We ran GW (G0W0 from r²SCAN) on IGZO [R3m] and found that its computed E_gap is 3.11 eV. When InGaZnO4 (R-3m) is measured, the band gap is 3.27 eV (powder, optical gap).
We ran HSE06 on SSnTe [P63mc] and found that its computed E_gap is 0.00 eV.
We ran HSE06 on BaPtZnIn [R3m] (-0.75% uniaxial strain along [0001]) and found that its computed E_gap is 0.00 eV.
When CaTi2Ir2 [I4/mmm] (at 5 GPa) is calculated with rMS-RPBEl, the computed E_gap is 0.00 eV.
When CaGaRh2Si [I4mm] (at 5 GPa) is calculated with HISS+SOC, the computed E_gap is 0.00 eV.
When Al2HfPd [P4/mmm] (constrained to the HfPdGa2 lattice) is calculated with HISS, the computed E_gap is 0.00 eV.
We ran BEEF-vdW on C2Hf3N2Zr [P4mm] and found that its computed E_gap is 0.00 eV.
We ran RS-DDH on Cd2Rb2SSe2 [C2/m] and found that its computed E_gap is 2.81 eV.
When ordered Ga0.8Al0.2As [I-4] is calculated with LDA, the computed E_gap is 0.76 eV. In experiments on Ga0.8Al0.2As (alloy, F-43m), the band gap is 1.76 eV (film, low temperature, -400 mV bias, photocurrent onset).
We ran HSE06 on InAl2AsSb2 [P3m1] (on the lattice of InGa2AsSb2) and found that its computed E_gap is 0.42 eV.
When AgAuPt2 [P2/m] (under biaxial strain of +1% in the (001) plane) is calculated with HSE06, the computed E_gap is 0.00 eV.
When CsAgMgTe2 [I-4m2] is calculated with B3LYP, the computed E_gap is 2.92 eV.
We ran PBEsol+DMFT on B2LuRu2 [I4/mmm] and found that its computed E_gap is 0.00 eV.
We ran LAK on Ta2V [P-3m1] (constrained to the VMo2 lattice) and found that its computed E_gap is 0.00 eV.
We ran PBEsol+DMFT on 1T-titanium diselenide (+4.5% [1-100]/[0001] shear strain) and found that its computed E_gap is 0.00 eV. Experiment gives unstrained TiSe2 (1T, normal (undistorted) phase, P-3m1) a band gap of 0.08 eV (single crystal, ARPES).
We ran HSE06 on sodium diselenide [P63/mmc] (constrained to the NaS lattice) and found that its computed E_gap is 0.00 eV.
When AgInSn2 [P4/mmm] (+6.75% [100]/[001] shear strain) is calculated with r²SCAN, the computed E_gap is 0.00 eV.
We ran HSE06 on ordered InAs0.75P0.25 [Cm] and found that its computed E_gap is 0.63 eV.
When Y2SbTe [P4/mmm] (on the lattice of In2SbTe) is calculated with LDA+SOC, the computed E_gap is 0.00 eV.
When Cl3Cs2FH2 [Fmm2] (+1.2% strain applied along the [100] axis) is calculated with r²SCAN, the computed E_gap is 5.44 eV.
We ran vdW-DF-cx on CV2 [P-3m1] and found that its computed E_gap is 0.00 eV. Experimentally, VC0.5 (alloy, orthorhombic, Pbcn) has a band gap of 0 eV (a metal, no gap).
We ran HSE06 on H6LuRh [R-3m] and found that its computed E_gap is 1.67 eV.
We ran r²SCAN+D3(BJ) on ordered AlSe0.5S0.5 [Cm] and found that its computed E_gap is 1.79 eV.
When LaCuPdAu [Pmmm] is calculated with vdW-DF3-opt1, the computed E_gap is 0.00 eV.